Simulation summary

DFT-PBEsol predicts that CaSiGe (R3m) has a softest optical mode frequency at q = 0 (negative if unstable) of 150.0 cm^-1.
PBEsol+D3(BJ) predicts that a neutral Na vacancy in rock-salt NaCl (Fm-3m) (32-atom cell, Na-rich) has a formation enthalpy of 5.40 eV.
DFT-r2SCAN gives AlScN2 (Cm) a volume of 12.1 Å³ per atom.
DFT-r2SCAN gives a slab model of the (010) surface of Ni4GeSi (about 10 Å thick, orientation given in the ordered crystal's axes, with tin in place of the outermost germanium) an electron work function of 4.56 eV.
DFT-r2SCAN gives Al5In2AsSb6 (Cm) a volume of 29.9 Å³ per atom.
DFT-r2SCAN gives P_Se (site 2 of 3) in Hg2Mg2TeSe3 (R3m) (substituted fraction x = 1/12) (remark: doubtful: it includes the strain energy of another functional's geometry) an energy of substitution of 1.78 eV.
DFT (LDA) gives neutral V_O in Cu2O (P42/nnm) (24-atom simulation cell, +0.8% equibiaxial strain parallel to (001)) a calculated widest gap in the density of states around E_F of 0.900 eV and a calculated energy gap between occupied and unoccupied states of 0.900 eV. As measured, undoped Cu2O (phase not stated) has a band gap of 2.1 eV (direct, formed by oxidation in air at 1000-1030 C).
DFT-PBE gives the (010) facet of SnTiO4 (Cmmm) (t_film = 13.3 Å) an E_vac − E_VBM of 7.29 eV.
DFT-PBEsol predicts that Zn4Li4SbP3 (P-43m) has a volume of 16.6 Å³ per atom.
DFT-PBE gives the (010) facet of SnGe (Imm2) (H-capped slab of thickness 6.6 Å) an E_vac − E_VBM of 4.62 eV.
DFT-PBEsol gives thortveitite-type Lu2Si2O7 a cell length a of 6.755 Å, a b lattice parameter of 8.838 Å, a lattice parameter c of 4.751 Å, a D_calc of 6.204 g cm⁻³, a ⟨d_NN⟩ of 1.744 Å and a β (conventional cell) of 102.1 deg. As measured, it has a = 6.762, b = 8.835, c = 4.711 Å (293 K, X-ray diffraction, on the paper's own axes) and a density of 6.02 g/cm³ (type C (monoclinic), powder, 293 K, pycnometer).
DFT-PBEsol gives neutral In_P (site 6 of 8) in Al5In3P8 (Cm) (calculated in a cell of 32 atoms) an average displacement of first-nearest-neighbor atoms away from the defect site of 0.200 Å and a largest displacement magnitude among host-lattice atoms of 0.315 Å.
DFT (LDA) predicts that an atomically thin sheet of 2H-TaS2 (P63/mmc) (layer count 2) has an electronic DOS in a window of about ±0.2 eV centered on the Fermi energy of 0.755 states/eV per atom.
DFT-PBEsol predicts that a neutral Si vacancy (site 2 of 3) in TaSiC2 (P3m1) (36-atom cell) has an average displacement of first-nearest-neighbor atoms away from the defect site of 0.257 Å and a largest displacement magnitude among host-lattice atoms of 0.320 Å.
DFT-PBE predicts that the (100) facet of Al6CuPt2 (I4/mmm) (t_film = 6.2 Å) has an electron work function of 4.49 eV.
DFT-PBE predicts that ScNaK2F6 (P4/mmm) has a volume of 16.1 Å³ per atom. As measured, ScNaK2F6 (Fm-3m) has a volume of 15.20 Å³/atom (diffraction).
DFT-PBEsol predicts that the (001) facet of θ-Al2O3 (C2/m) (t_film = 21.9 Å) has a ⟨d_NN⟩ of 1.786 Å, a z_max − z_min of the slab's atomic positions of 20.91 Å and a shortest interatomic distance of 1.715 Å.
DFT-PBEsol predicts that the (11-20) surface of wurtzite AlP (P63mc) (7.7 Å film) has an E_vac − E_VBM of 5.89 eV.
DFT-PBEsol predicts that Na3Li2ReO6 (C2) has an E_f of -1.84 eV atom⁻¹.
DFT-PBEsol gives the (11-20) facet of Zn2SSe (R3m) (t_film = 7.8 Å) a surface formation energy of 0.43 J/m^2.
PBEsol+SOC predicts that the (110) surface of MoGeSi (I4mm) (11.5 Å film) has an electronic DOS in a window of about ±0.2 eV centered on the Fermi energy of 0.536 states/eV per atom.
revPBE gives HfZrTiN3 (Imm2) an electronic DOS in a window of about ±0.2 eV centered on the Fermi energy of 0.372 states/eV per atom.
DFT-PBE predicts that the (001) facet of TaYO4 (P21) (t_film = 10.8 Å) has an E_vac − E_VBM of 3.55 eV.
PBE+D3 predicts that neutral V_Sb (next to 4 Ga) in AlGa4InSb6 (R3) (calculated in a cell of 24 atoms) has a calculated energy gap between occupied and unoccupied states of 0.000 eV.
DFT-PBEsol gives neutral B_i in Al2Ru3Nb (Cmmm) (calculated in a cell of 24 atoms) an electronic DOS in a window of about ±0.4 eV centered on the Fermi energy of 0.191 states/eV per atom.
DFT-r2SCAN gives ZrHfBa2S6 (P21/c) a mean interatomic distance between zirconium and its 6 nearest neighbouring atoms of 2.551 Å and a mean interatomic distance between hafnium and its 6 nearest neighbouring atoms of 2.524 Å.
DFT-PBEsol predicts that CoFe3Mn4V4Ti4 (I4mm) has an E_f of -0.35 eV atom⁻¹.
PW91 predicts that the (11-20) facet of Pb3SSeTe (P3m1) (t_film = 6.5 Å) has an E_vac − E_VBM of 4.55 eV.
DFT (LDA) gives N_S in MnS (R-3m) (substituted fraction x = 1/14) (remark: doubtful) a net spin magnetic moment per cell of 0.001 μB and a largest single-site spin moment (m_max) of 4.260 μB.
DFT-r2SCAN predicts that CdO (P42/mnm) has a cell length a of 6.095 Å and a lattice parameter c of 3.658 Å.
HSE06@PBE predicts that a neutral Cl vacancy in CaFCl (P4/nmm) (under +0.75% of biaxial strain in the (001) plane, 24-atom cell) has a calculated widest gap in the density of states around E_F of 5.059 eV, a calculated energy gap between occupied and unoccupied states of 1.071 eV and a largest single-site spin moment (m_max) of 0.022 μB.
DFT-PBEsol gives a neutral La interstitial in hexagonal La2O3 (P-3m1) (30-atom cell) (remark: doubtful) a net spin magnetic moment per cell of 0.321 μB and a largest single-site spin moment (m_max) of 0.073 μB.